First-principles data

GGA-PBE predicts that TiLuSc2O6 in R32 has an enthalpy of formation of -3.1 eV atom⁻¹.

GFN1-xTB (tight binding) predicts that SnSi4C5 in I-4m2 (-1.5% biaxial strain in the (100) plane) has an electron effective mass of 0.44 m_e.

When CoPd (phase not stated) is measured, the ordered moment is 2 μB (for Co, neutron diffraction). GGA-PBEsol predicts that CoPd in R-3m has a DOS within ~0.2 eV of EF of 1.161 states/eV per atom, an average electron speed at the Fermi level of 3.403 10⁵ m/s, a spin polarization near the Fermi level of -74.64 % and a max. atomic spin moment ms of 1.964 μB.

GGA-PBE gives CaCuV4O12 in P-1 (-1.5% biaxial strain in the (001) plane) a magnetic moment per atom of 0.1 μB/atom.

GGA-PBE gives γ′-Fe4C in Pm-3m (spins ferromagnetic) a unit cell dimension a of 3.765 angstrom, a ρ of 7.323 g/cm^3 and an average nearest-neighbour interatomic distance of 2.039 angstrom.

GGA-PBE predicts that Ti4C3N in Pm-3m (-0.8% biaxial strain in the (001) plane) has a DOS within ~0.2 eV of EF of 0.217 states/eV per atom.

PET-OMAD-S (machine-learned potential) gives TaVN in P4/nmm an arithmetic mean of the Voigt and Reuss shear moduli of 153.8 GPa, a VRH Young's modulus of 387.6 GPa, a c11 of 473.7 GPa, a c12 of 235.3 GPa, a c13 of 140.5 GPa and a c33 of 452.8 GPa.

PBE0@PBE gives Sn2SiGeO8 in Immm a theoretical band-gap energy of 3.6 eV.

rev-vdW-DF2 predicts that Pb4SiC3 in P3m1 (at 4 GPa) has a DOS within ~0.2 eV of EF of 0.306 states/eV per atom.

MS2 predicts that Ge7Si in Cmm2 (+1% biaxial strain in the (001) plane) has a mean atomic volume of 23 Å³/atom.

Experimentally, unstrained CdCl2 (R-3m) has a volume of 24.94 Å³/atom (diffraction). r²SCAN+D3(BJ) gives cadmium chloride (CdCl2) in R-3m (+1.5% biaxial strain in the (0001) plane) a mean atomic volume of 25 Å³/atom.

GGA-PBE predicts that cubic strontium hafnate in Pm-3m has a mean atomic volume of 14 Å³/atom.

MACE-MPA-0 (machine-learned potential) predicts that PbTiTe3 in Amm2 (remark: doubtful: it relaxed to a cell whose proportions differ from the given one's by over 8%) has a mean atomic volume of 35 Å³/atom.

rev-vdW-DF2 gives Al2PI in P-6m2 a mean atomic volume of 27 Å³/atom.

DFT-LDA predicts that a sheet of TlBr (+1.6% biaxial strain in its plane) has an E_strain of 2.414 meV/atom and a mean in-plane 2D stress (positive = tensile) of 0.474 N/m.

GGA-PBE predicts that PbZrO2Se in P4mm (+2% biaxial strain in the (100) plane, other dimensions held) has a hole conductivity effective mass (directional harmonic mean) of 0.671 m_e, an E_strain of 9.038 meV/atom and a direction-averaged in-plane stress σip (positive for tension) of 3.545 GPa.